Ca2AuN [#225], pressure: 2.5 GPa
functional: GGA-PBEsol
atomic volume: 18 Å^3/atom
experimental value: Ca2AuN (Cmcm) at ambient pressure: volume 19.89 Å³/atom (diffraction)

C14 Laves phase TiFe2 [P63/mmc], +3.6% uniaxial strain along [0001], other dimensions held
functional: EAM (force field)
E_strain: 15.34 meV atom⁻¹
uniaxial stress σ (positive in tension): 9.916 GPa

RbCuMnS2 [I-4m2], -1.5% biaxial strain in the (001) plane
functional: mBJ
net spin moment: 1.0 μ_B/atom

Mg3InGaO6 [#160], under uniaxial strain of -3% in the [0001] direction
functional: GGA-PBEsol
theoretical bandgap energy: 2.0 eV